Computed values

compound, symmetry, case, observed, method, remark, result
hafnium tungsten silicide HfWSi, P3m1, -, -, WC, -, calculated bandgap 0.00 eV
Co₂NiCu intermetallic, Cm, -, -, EAM (force field), -, cell volume per atom 11.3 Å³ per atom
Li2HfMoO6, R3, -, -, GGA-PBE, doubtful, m_h* (harmonic average over directions) 2.720 m0
Cr2PBr2I, Pmm2, spins alternating (110) planes, -, rev-vdW-DF2, -, average DOS within approximately ±0.4 eV of the Fermi level 0.536 states/eV per atom; largest local spin magnetic moment μ_spin 2.954 μ_B; energy difference ΔE relative to the ferromagnetically initialised solution 166.1 meV per Cr atom
potassium yttrium silver oxide KY₂AgO₄, C2/m, -, -, GGA-PBEsol, -, cell volume per atom 14.8 Å³ per atom
Sr2HfTiO6, Pmm2, -1.5% biaxial strain in the (001) plane, -, r2SCAN meta-GGA, -, d_max from Sr to its first coordination shell 3.075 angstrom; strain perpendicular to the (001) plane 1.315 %
paratellurite (TeO₂), -, "-3.6% [110] uniaxial strain, lateral dimensions fixed", "unstrained TeO2 (P41212): static permittivity 23.4 (single crystal, 298 K)", GGA-PBEsol, -, total (electronic + ionic) dielectric constant 26.7
bismuth sulfide Bi₂S₃, R-3, -, Bi2S3 (Pnma): smallest direct gap 1.7 eV (electrodeposited film), B3LYP, -, calculated minimum vertical band gap 1.882 eV
scandium yttrium oxide ScYO₃, P3m1, at 10 gigapascals, "ScYO3 (phase not stated): band gap 5.8 eV (film, co-sputtered on Ge)", GGA-PBEsol, doubtful, calculated bandgap 3.76 eV
ordered Si₀.₂₅Ge₀.₇₅, P-6m2, -, -, AM05, -, cell volume per atom 22.3 Å³ per atom
ordered Zr₀.₅Hf₀.₅N, P4/mmm, using the ZrTiN₂ cell parameters, -, PET-OMat-S (machine-learned potential), -, second-order elastic constant C44 108.3 GPa; polycrystalline Poisson's ratio ν (Hill average) 0.302; polycrystalline longitudinal elastic wave velocity v_l 7.113 km/s; polycrystalline shear wave velocity 3.789 km/s; Debye temperature Θ_D from the average sound velocity 566.2 K
barium palladium phosphide BaPd₂P₂, P4/mmm, -, -, revPBE, -, average DOS within approximately ±0.2 eV of the Fermi level 0.275 states/eV per atom
hexagonal MnTe, -, magnetic ordering: ferromagnetic, "MnTe (P63/mmc): formation enthalpy -26.6 kcal/mol (298 K, calorimetry)", GGA-PBE, doubtful, formation energy per atom -0.09 eV/atom
FeCoNi intermetallic, Imm2, -, -, MEAM (force field), -, cell volume per atom 11.4 Å³ per atom
2H-SiC, -, +1% isotropic strain within the (0001) plane, "unstrained SiC (cubic, F-43m): smallest direct gap 6.0 eV (300 K)", GFN1-xTB (tight binding), -, calculated minimum vertical band gap 4.262 eV
AgAlHf2O6, P4/mmm, -, -, GGA-PBEsol, doubtful: it includes the strain energy of another functional's geometry, formation energy per atom -2.24 eV/atom
tungsten molybdenum carbide WMo₂C₃, P-6m2, -, -, GGA-PBEsol, without LO-TO splitting, highest optical phonon frequency at Γ 724 cm^-1
La₂Ni₂In intermetallic, P4/mbm, "+1.5% shear, axes [110] and [001]", "unstrained La2Ni2In (tetragonal Mo2FeB2 type, P4/mbm): band gap 0 eV (metallic, no gap)", GGA-PBEsol, -, calculated bandgap 0.00 eV
InGa2AlSe6, R3, -, -, GGA-PBEsol, -, formation energy per atom -0.52 eV/atom
manganese cobalt nitride Mn₂Co₂N, Cmmm, -, -, GGA-PBEsol, doubtful: it includes the strain energy of another functional's geometry, formation energy per atom -0.11 eV/atom
Ca3NbO4, Pm-3m, -, -, GGA-PBEsol, doubtful, average DOS within approximately ±0.4 eV of the Fermi level 0.381 states/eV per atom
ZnCr2O4, I41/amd, +2.25% biaxial strain in the (001) plane, -, GGA-PBEsol, -, strain perpendicular to the (001) plane -2.977 %
HfWSbP, Imm2, +2.4% isotropic strain within the (001) plane, -, GGA-PBEsol, -, average DOS within approximately ±0.2 eV of the Fermi level 0.174 states/eV per atom
rock-salt ScSb, Fm-3m, -, -, r2SCAN meta-GGA, -, average DOS within approximately ±0.2 eV of the Fermi level 0.145 states/eV per atom; G_H 41.58 GPa; Young's modulus (Voigt–Reuss–Hill average) 104.2 GPa; second-order elastic constant C11 160.0 GPa; second-order elastic constant C12 25.78 GPa; second-order elastic constant C44 29.87 GPa